| Formula | Space group | Case | Theory | Wave-like tunneling fraction of κL at room temperature from the Boltzmann transport equation with a machine learning potential [%] | Γ_4ph/Γ_total of heat-carrying modes (300 K, BTE, ML potential) [%] | Phonon mean free path at 50% cumulative lattice thermal conductivity at room temperature (BTE, machine-learning potential) [nm] | Lattice contribution to the a-axis thermal conductivity at room temperature (MLFF + BTE) [W/m·K] | Lattice thermal conductivity along the b axis at room temperature from the Boltzmann transport equation with a machine-learning potential [W/m·K] | Lattice thermal conductivity along [001] at room temperature obtained by solving the BTE with MLIP force constants [W/m·K] | expt. |
|---|---|---|---|---|---|---|---|---|---|---|
| trigonal AlGeP | P3m1 | temperature: 300 | Boltzmann equation in PET-MAD, on a structure that the potential relaxed and DFT didn't | 0.28 | 7.9 | 117.0 | 48.25 | 48.25 | 25.38 | - |
| orthorhombic Cs2AgVTe4 | Fddd | temperature: 300 | Boltzmann equation in PET-OMAD, on a structure that the potential relaxed and DFT didn't | 36.00 | 22.0 | 3.2 | 0.36 | 0.20 | 0.17 | - |
| rhombohedral SrThAs2 | R-3m | temperature: 300, grain: 50 | Boltzmann equation in PET-MAD, on a structure that the potential relaxed and DFT didn't | 0.82 | 9.4 | 24.7 | 5.60 | 5.60 | 3.07 | - |
| CsTaO3 | R-3 | temperature: 300 | Boltzmann equation in PET-MAD, on a structure that the potential relaxed and DFT didn't | 10.15 | 10.8 | 7.0 | 3.17 | 3.17 | 1.02 | - |
| trigonal NaAgAl2O4 | P-3m1 | temperature: 300 | Boltzmann equation in PET-MAD, on a structure that the potential relaxed and DFT didn't | 2.06 | 7.0 | 23.7 | 30.24 | 30.24 | 8.65 | - |
| GeO2 | P2/m | temperature: 300 | Boltzmann equation in PET-MAD, on a structure that the potential relaxed and DFT didn't | 2.46 | 2.7 | 79.7 | 17.37 | 44.32 | 21.43 | GeO2 (P42/mnm): thermal conductivity 52.9 W/(m K) (film, 1100 nm, along c, 300 K, time-domain thermoreflectance) |
| rhombohedral NaAg3NiPdO6 | R3c | temperature: 300 | Boltzmann equation in PET-MAD, on a structure that the potential relaxed and DFT didn't | 4.81 | 16.6 | 20.8 | 7.17 | 7.17 | 9.34 | - |
| rhombohedral Cu3Au3Nb2Se8 | R3m | temperature: 300 | Boltzmann equation in PET-OMAD, on a structure that the potential relaxed and DFT didn't | 20.19 | 25.4 | 9.2 | 0.46 | 0.46 | 0.53 | - |
| TlVW2Se6 | P-62m | temperature: 300 | Boltzmann equation in PET-MAD, on a structure that the potential relaxed and DFT didn't | 1.41 | 8.0 | 33.2 | 7.26 | 7.26 | 0.63 | - |
| monoclinic Ba3C4N2 | P21/c | temperature: 300 | Boltzmann equation in PET-MAD, on a structure that the potential relaxed and DFT didn't | 11.10 | 18.6 | 21.5 | 2.03 | 1.76 | 2.10 | - |
| RbZnAuTe2 | Pbcm | temperature: 300 | Boltzmann equation in PET-MAD, on a structure that the potential relaxed and DFT didn't | 26.56 | 21.0 | 6.4 | 0.53 | 0.23 | 0.45 | - |
| orthorhombic ZrWRe2N6 | Amm2 | temperature: 300 | Boltzmann equation in PET-MAD, on a structure that the potential relaxed and DFT didn't | 0.23 | 3.5 | 90.6 | 19.37 | 45.80 | 46.13 | - |